DFT results

| Formula | Space group | System | Method | Volume [Å³ per atom] | observed |
|---|---|---|---|---|---|
| C₈H₁₂N₄ | P1̄ | - | HSE06+D3(BJ) | 9.5 | volume = 9.86 Å³/atom (183 K, diffraction) |
| Cs2AuCuTe2 | C2/m | - | r²SCAN | 43.8 | - |
| Pt₄Cu₃Co | P4/mmm | - | r²SCAN | 13.5 | - |
| AgLaSeSO₈ | P3m1 | -2.4% biaxial strain in the (0001) plane | r²SCAN | 15.4 | - |
| Mo2STe3 | P3m1 | P3m1 order with 22% unlike pairs | rev-vdW-DF2 | 23.4 | - |
| C₁₈H₁₂N₂S₂ | P1̄ | - | HSE06+D3(BJ) | 10.5 | - |
| ZnNiCoTi | F4̄3m | - | PBEsol | 11.9 | - |
| Y₅C | R3̄m | +1.2% uniaxial strain along [1-100] | MACE-MPA-0 (machine-learned potential) | 27.9 | - |
| CdRbCl₂Br | P4/mmm | +2% uniaxial strain along [001] | CHGNet 0.3.0 (machine-learned potential) | 31.9 | - |
| CsCl-type FeSi | - | -1.5% uniaxial strain along [001] | r²SCAN | 10.0 | - |
| SnIn₂Au₂ | P3m1 | - | r²SCAN | 24.5 | - |
| IrRhBaSi₂ | I4̄m2 | - | SCAN+rVV10 | 20.0 | - |
| Pb₂SiS₄ | P2₁/m | - | optB88-vdW | 25.1 | Pb2SiS4 (P21/c): volume = 24.43 Å³/atom (diffraction) |
| GaNa₂H₅ | P4/mmm | - | HSE06 | 12.3 | - |
| Al₃NiPt₂ | P4̄m2 | at 4 GPa | PBEsol | 15.9 | - |
| AgNi₃ | I4/mmm | - | PBEsol | 11.9 | - |